Calculated properties

| Formula | Symmetry | Case | Functional | Remark | Calculated energy band gap [eV] | experiment |
|---|---|---|---|---|---|---|
| MgCu2SnSe4 | Pmn21 | (010) surface, 14.0 Å film | HISS+SOC | doubtful: the k-points may have missed a band edge, or a crossing of bands | 0.17 | - |
| Ir5Cr(10-10) slab | P-62m, #189 | 16.2 Å film | HSE | - | 0.00 | - |
| Ti3Nb2C5(100) slab | C2/m, #12 | 8.9 Å film | HISS | - | 0.00 | - |
| AlZnIr2 | - | (110) film, about 13 Å thick, with Co for the outermost Ir | HSE | - | 0.00 | - |
| PtV8 | - | (101) film, about 11 Å thick ({310} on the underlying cubic axes), with Nb for the outermost V | HSE | - | 0.00 | - |
| Al2GaAs3(11-20) slab | P3m1, #156 | 8.0 Å film | HSE06@PBE | - | 1.79 | - |
| AlPtLaSi2 | I4mm, #107 | - | LDA | - | 0.00 | - |
| MgZn3SeTe3 | Cm | (010) surface, 6.4 Å film | HISS | - | 3.29 | - |
| NiLi2O2(0001) slab | P-3m1, #164 | 4.9 Å film | WC | - | 1.19 | - |
| ZrNb2MoN4 | P3m1 | - | HSE | - | 0.00 | - |
| ordered Mn2Ga0.5Al2.5(100) slab | C2/m, #12 | 11.8 Å film | HSE | - | 0.00 | - |
| WP2 | C2/m | (110) surface, 8.7 Å film | optB88-vdW | - | 0.00 | bulk WP2 (Cmc21): band gap 0 eV (a metal, no gap) |
| TlCs2Cl5(100) slab | I4mm, #107 | 11.6 Å film | HSE | - | 3.63 | - |
| NiCr4(010) slab | Fmmm, #69 | 7.7 Å film | HSE12 | - | 0.00 | - |
| Hg2U(10-10) slab | P6/mmm, #191 | 17.6 Å film | HSE | - | 0.00 | - |
| Ca4Sr8Ba(100) slab | I4/m, #87 | 7.4 Å film | optB88-vdW | - | 0.00 | - |
| Bi2Ba9AsO3 | P-3m1, #164 | - | GGA-PBEsol | - | 0.00 | - |
| NiRh2(10-10) slab | P-3m1, #164 | 9.1 Å film | r²SCAN | - | 0.00 | - |
| AuCoHf2(001) slab | P2_1/m, #11 | 12.2 Å film | HSE | - | 0.00 | - |
| NiK2Te2 | C2/m, #12 | - | HSE | - | 1.27 | - |
| GaAlZnSe4 | Imma, #74 | - | GGA-PBEsol | - | 0.58 | - |
| Sr3Si2As4(001) slab | C2/c, #15 | 6.2 Å film | HSE | - | 1.77 | - |
| Y2C (diyttrium carbide) | - | (11-20) film, about 7 Å thick, with La for the outermost Y | HSE | - | 0.00 | - |
| SnInCu | P4_2/mmc, #131 | - | GGA-PBEsol | - | 0.00 | - |